51R-silicon carbide in R3m, +3.6% uniaxial strain along [0001] by GGA-PBEsol → E_strained − E_unstrained 21.23 meV atom⁻¹, stress along the uniaxial loading direction (positive for tension) 17.93 GPa
PrMo2Si2C in P4/mmm, -2.25% biaxial strain in the (001) plane, other dimensions held by r²SCAN → reflectance at 589 nm 52.65 %, index of refraction at 589 nm 3.204, k at 589 nm 3.064, index of refraction at 193 nm 1.994, k at 193 nm 2.436
LaIr2In2 in I4/mmm by SevenNet-l3i5 (machine-learned potential) (remark: doubtful: it relaxed to a cell whose proportions differ from the given one's by over 8%) → ΔH_f -0.3 eV per atom
MgHg3SSe3 in P3m1 by WC (remark: doubtful: it includes the strain energy of another functional's geometry) → ΔH_f -0.5 eV per atom
Hf3Sn2 in P4/mbm by optB86b-vdW → mean atomic volume 22 A^3/atom
Ba4PbSeI2 in P2/m, -3% biaxial strain in the (001) plane by HSE → calculated energy band gap 0.0 eV
ZrTiTe4 in P2/m, +1.2% biaxial strain in the (100) plane by rev-vdW-DF2 (remark: doubtful: the average over energy may be far from the value at the Fermi level itself, and can even change the other way) → mean density of states in a window of roughly ±0.2 eV centred on E_F 0.372 states/eV per atom
C5H6N2O5 in P-1, -2.4% biaxial strain in the (001) plane by r2SCAN+D3(BJ) → mean atomic volume 9 A^3/atom [experimental value: unstrained C5H6N2O5 (P-1): volume = 9.51 Å³/atom (298 K, diffraction)]
CaCu5-type YCo5, +1.5% uniaxial strain along [11-20], other dimensions held by PET-OMat-S (machine-learned potential) → E_strained − E_unstrained 1.750 meV atom⁻¹, stress along the uniaxial loading direction (positive for tension) 2.666 GPa
C14 Laves phase TiCr2, -1% biaxial strain in the (0001) plane by HSE → calculated energy band gap 0.0 eV
LiRhS2 in R-3m by GGA-PBEsol (remark: doubtful) → electron effective mass m* 0.73 m0
SrCaTe4 in P4/nbm by GGA-PBEsol → reflectance at 589 nm 41.39 %, index of refraction at 589 nm 4.170, index of refraction at 193 nm 1.427, k at 193 nm 1.909